Computed values

formula	symmetry	case	theory	volume [Å³ per atom]	experiment
RbRhSe2	R-3m	-	r2SCAN meta-GGA	24.1	-
V4C2As3P	Pm, monoclinic	-	rVV10	15.0	-
Ti2Se	P6_3/mmc, hexagonal	-	DFT (PBEsol)	16.9	Ti2Se (Pnnm): volume 16.46 Å³/atom (diffraction)
Pd7Cd	Fm-3m, cubic	+1.2% axial strain in the [110] direction	GFN1-xTB (tight binding)	16.0	-
RuIrPbO6	P312, trigonal	at a pressure of 8 GPa	r2SCAN meta-GGA	12.4	-
NbNi2	Immm, orthorhombic	-	MS-PBEl	12.8	-
Be3ZnSe4	P-43m, cubic	-	r²SCAN+D3(BJ)	18.2	-
t-zirconia	-	+2% axial strain in the [001] direction	DFT (PBEsol)	11.3	unstrained ZrO2 (P42/nmc): volume 11.13 Å³/atom (diffraction)
TaP (tantalum phosphide)	I4_1md, tetragonal	-0.8% axial strain in the [110] direction	PET-MAD-S 1.6+D3(BJ) (machine-learned potential)	15.4	-
CaAg2In	Fm-3m	-	DFT (PBEsol)	20.8	-
B7N6Sb	R3m	-	GFN1-xTB (tight binding)	7.6	-
YNi4In	F-43m, cubic	-	GAM	15.0	-